Computed values

Crystal, Symmetry, Case, Method, Remark, Result, observed
TlSn₂I₅, I4/mcm, -, r²SCAN+rVV10, or more, maximum directional electron effective mass 50 mₑ, -
CeThO₄, P4/mmm, -, r²SCAN+D4, -, ρ_calc 8.65 g/cm^3, -
bismuth orthoniobate, I4̄m2, -, DFT (r2SCAN), -, ρ_calc 6.43 g/cm^3; E_coh 5.48 eV per atom, BiNbO4 (phase not stated): density 7.297 g/cm³ (from XRD lattice parameters)
Mg₆HgGa₂, P6̄2m, -, DFT (r2SCAN), -, calculated E_gap 0.00 eV, -
LaBe₂Al, Cmmm, -, DFT (r2SCAN), -, calculated E_gap 0.00 eV, -
MoH, P63/mmc, -, linear response in r²SCAN, -, electron-phonon coupling constant λ 0.56, -
NaF, P42/mcm, -, r²SCAN+rVV10, -, ρ_calc 2.60 g/cm^3; formation energy ΔE_cp relative to the most competing phases 37 meV/atom; E_coh 3.95 eV per atom, "NaF (Fm-3m): cohesive energy 3.97 eV per atom (with the zero-point energy taken out); NaF (cubic, Fm-3m): density 2.79 g/cm³ (single crystal, 298 K)"
BiThTe, I4/mmm, -, DFT-PBEsol, -, electron-phonon resistivity at 300 K 24.4 micro-ohm cm, -
β-dimagnesium diphosphate, C2/m, -, DFT (r2SCAN), -, clamped-ion dielectric permittivity ε(∞) 2.63; frequency of the lowest Γ-point optical mode 68 1/cm; top of the phonon spectrum at Γ with the LO–TO correction applied 1244 1/cm, -
cadmium germanium nitride, P4₁2₁2, -, G0W0@r²SCAN, -, lowest direct E_g^QP (G0W0 from r2SCAN) 2.15 eV; r2SCAN-based G0W0 direct–fundamental gap difference 0.00 eV, -
Zr₃SnO₈, P2, -, DD-r²SCANH with spin-orbit coupling, -, lowest direct band-to-band transition energy minus band gap in DD-r2SCANH 0.12 eV, -
Li₅MgAlSi, R3m, -, DFT (r2SCAN), -, ρ_calc 1.44 g/cm^3; E_coh 2.40 eV per atom; DOS(E_F) 0.272 per eV per atom, -
Ru₃Al₂B₂, Cmmm, -, DFT (r2SCAN), -, magnetization M 0.00 Bohr magnetons per atom, -
rhombohedral CsGeCl3, R3m, -, DFT-PBEsol, -, maximum longitudinal piezoelectric stress coefficient 0.94 C/m²; maximum longitudinal piezoelectric coefficient d_33 29.8 pC/N; maximum piezoelectric voltage constant g_33 174.8 mV m/N; max. piezoelectric shear coefficient d_shear 35.5 pC/N; d_h 54.3 pC/N; maximum electromechanical coupling coefficient k_t² 19.8 %, -
LiMgSCl, Pmc2₁, -, "r²SCAN, of the electrons alone, at long wavelengths", -, refractive index (RI) 1.743; Δn 0.061, -
KGeSiH, P3m1, start: HSE06, G0W0@HSE06, -, minimum direct energy gap E_g from HSE06-based G₀W₀ 2.16 eV; G0W0 offset of the lowest direct gap above the band gap (HSE06 starting point) 0.04 eV, -